With HSE06, we obtain for Rb2K3TlBr6 (C2/m) a computed direct gap E$_g$^dir of 4.81 eV, a computed energy gap including spin-orbit interaction of 4.48 eV and a computed minimum direct band gap with spin-orbit coupling of 4.48 eV.
With r²SCAN, we obtain for Mg6AuZn5 (P2/m) an ε′(633 nm) of -32 and an imaginary relative permittivity (2nk) at 633 nm of 9.7.
Calculations on NpOF3 (C2/m) with HSE06 yield a computed band-gap energy of 3.66 eV.
With r²SCAN, we obtain for orthorhombic NbCr$_3$Ag$_2$S$_8$ (P222$_1$, #17) an electron effective mass along a of 0.55 m0, a b-axis electron effective mass of 1.0 m0 and an electron m* (∥ c) of 3.2 m0.
With r²SCAN, we obtain for TiRuAl2 (F-43m) a C$_{11}$ of 203 GPa, a C$_{12}$ of 160 GPa and a C$_{44}$ of 125 GPa.
Calculations on tetragonal Tl$_2$NaPSe$_4$ (I-42m, #121) with r2SCAN+rVV10 yield a heat of formation of -0.55 eV atom⁻¹.
Calculations on orthorhombic TCP (Amm2, #38) with r2SCAN+SOC yield a bandgap (r2SCAN, SOC included) of 5.30 eV.
With r²SCAN, we obtain for Pd2ZrGa (Pmmn) a cell volume per atom of 16.3 Å^3/atom.
With r2SCAN+rVV10, we obtain for Cs9GaO4 (I4/mcm) a volume scaling exponent of the magnetic moment of -0.17 and a modulus of hydrostatic compression of 4.0 GPa.
With r²SCAN, we obtain for orthorhombic In$_2$La (Imma, #74) a cell volume per atom of 28.4 Å^3/atom.
With r²SCAN, we obtain for triclinic ZrInNiS$_3$ (P-1, #2) a mean Bader atomic volume of nickel of 12.1 Å3, a mean Bader atomic volume of indium of 25.7 Å3, a mean Bader atomic volume of zirconium of 12.5 Å3 and a mean Bader atomic volume of sulfur of 24.9 Å3.
With r²SCAN, we obtain for rhombohedral Cu$_2$LaSi (R-3m, #166) a La 5d contribution to N(E$_F$) in states per eV per La atom of 1.49, a La 4f contribution to N(E$_F$) in states per eV per La atom of 0.090, a Cu 3d contribution to N(E$_F$) in states per eV per Cu atom of 0.10 and a Si 3p contribution to N(E$_F$) in states per eV per Si atom of 0.36.
Calculations on monoclinic Bi$_4$Ga$_2$Ba$_3$ (C2/c, #15) with r2SCAN+rVV10 yield a splitting of the top two valence bands of 0.37 eV.
With r²SCAN, we obtain for Ba6Sn2N (P21/c) a pressure coefficient of the band gap dE_g/dP of -247 meV/GPa, a computed band-gap deformation potential dE_g/d ln V of 4.72 eV, a computed a$_V$ (lowest direct gap) of 4.68 eV, a volume scaling exponent of the magnetic moment of 0.06 and a modulus of hydrostatic compression of 19.1 GPa.
Calculations on monoclinic ZrCu$_2$Se$_2$S (C2/m, #12) with HSE06 yield a computed band-gap energy of 1.10 eV.
Calculations on orthorhombic Ag$_3$Cu$_2$Pd$_3$ (Immm, #71) with r²SCAN yield a principal component of the electric field gradient at the copper site of -0.74 ×10²¹ V/m², an EFG asymmetry parameter η at the Cu site of 0.05, an abs(C$_Q$) for Cu of 3.93 MHz and a highest NQR transition frequency for Cu of 1.97 MHz.
With r²SCAN, we obtain for tetragonal Ga$_2$AuPtSr (P4/nmm, #129) a 4p orbital population per Ga atom (occupied states) of 2.3 and a mean energy of the filled gallium 4p states measured from the Fermi level of -3.15 eV.
With r²SCAN, we obtain for tetragonal Pt$_2$LaO$_4$ (I4$_1$/a, #88) a C$_{11}$ of 179 GPa, a C$_{12}$ of 139 GPa, a C$_{13}$ of 134 GPa, a C$_{33}$ of 311 GPa, a C$_{44}$ of 58.8 GPa and a C$_{66}$ of 69.8 GPa.
With r²SCAN, we obtain for monoclinic CsAcTe$_2$O$_6$ (C2/c, #15) a 5p orbital population per Cs atom (occupied states) of 6.0, a band center ε_5p − E$_{VBM}$ of occupied Cs states of -6.51 eV, a 6d orbital population per Ac atom (occupied states) of 1.0, a band center ε_6d − E$_{VBM}$ of occupied Ac states of -2.75 eV, a 5f orbital population per Ac atom (occupied states) of 0.4 and a band center ε_5f − E$_{VBM}$ of occupied Ac states of -2.27 eV.
With r²SCAN, we obtain for trigonal WScBiO$_6$ (P-31c, #163) an in-plane (ab) hole effective mass of 0.54 m0 and a hole mass parallel to the c-axis of 0.61 m0.
Calculations on monoclinic Au$_3$LaSi$_2$ (C2/m, #12) with r²SCAN yield an absorption cross section per unit volume of a small sphere in water from 400 to 700 nm of 17 μm²/μm³ and an absorption cross section per unit volume of a small sphere in water from 700 to 1350 nm of 5.6 μm²/μm³.
Calculations on CoNi2Pt (I-4m2) with r²SCAN yield a mean Bader charge on cobalt atoms of 0.44 e, a mean Bader charge on nickel atoms of 0.17 e and a mean Bader charge on platinum atoms of -0.78 e.
With r²SCAN, we obtain for trigonal Sc$_6$C$_2$S (P-31m, #162) a principal component of the electric field gradient at the sulfur site of 1.66 ×10²¹ V/m², an EFG asymmetry parameter η at the S site of 0.00, an abs(C$_Q$) for S of 2.78 MHz and a highest NQR transition frequency for S of 1.39 MHz.
With r2SCAN+rVV10, we obtain for C20H14Br2O2 (P-1) a 4p orbital population per Br atom (occupied states) of 5.0 and a band center ε_4p − E$_{VBM}$ of occupied Br states of -2.58 eV.
With r2SCAN+rVV10, we obtain for monoclinic Y$_6$GeAs$_2$Te$_3$ (C2/m, #12) a 4d orbital population per Y atom (occupied states) of 2.0, a 4s orbital population per Ge atom (occupied states) of 1.3, a mean energy of the filled germanium 4s states measured from the Fermi level of -8.56 eV, a 4p orbital population per Ge atom (occupied states) of 3.3, a mean energy of the filled germanium 4p states measured from the Fermi level of -2.06 eV and a 4s orbital population per As atom (occupied states) of 1.5.
With r²SCAN, we obtain for orthorhombic Ca$_3$Tl$_2$O$_6$ (Pbam, #55) a cell volume per atom of 14.1 Å^3/atom. As measured, it has a volume of 14.08 Å³/atom (diffraction).
With r2SCAN+rVV10, we obtain for monoclinic NpTlSe$_2$Cl (P2$_1$/m, #11) a hole effective mass along the b axis of 1.5 m0 and a hole mass parallel to the c-axis of 1.8 m0.
Calculations on orthorhombic Zn$_8$Cu$_3$La$_3$ (Immm, #71) with r²SCAN yield a cell volume per atom of 18.6 Å^3/atom.
With r²SCAN, we obtain for orthorhombic Zn$_6$Au$_5$Rh (Immm, #71) an ε′(633 nm) of -12 and an imaginary relative permittivity (2nk) at 633 nm of 9.5.
Calculations on orthorhombic Cu$_2$IrY$_6$ (Immm, #71) with r²SCAN yield an ε″ (interband, 3 eV) of 10 and an ε″ (interband, 5 eV) of 6.2.
With r²SCAN, we obtain for monoclinic Mo$_2$BiS$_2$ (P2$_1$/m, #11) an unscreened free-carrier plasma energy ħω_p of 2.67 eV, a minimum unscreened plasma energy over polarizations of 1.25 eV, a lowest plasmon excitation energy of 20.67 eV, an absorptance averaged over the solar spectrum in the opaque limit of 57 %, a visible transmittance T$_{vis}$ at a film thickness of 10 nm of 28 % and a hyperbolic window width of 0.31 eV.
Calculations on monoclinic NiBiLi$_4$O$_6$ (C2, #5) with r2SCAN+U yield a Ni–O nearest-neighbor distance of 1.88 Å, a Li–O nearest-neighbor distance of 2.03 Å and a Bi–O nearest-neighbor distance of 2.07 Å.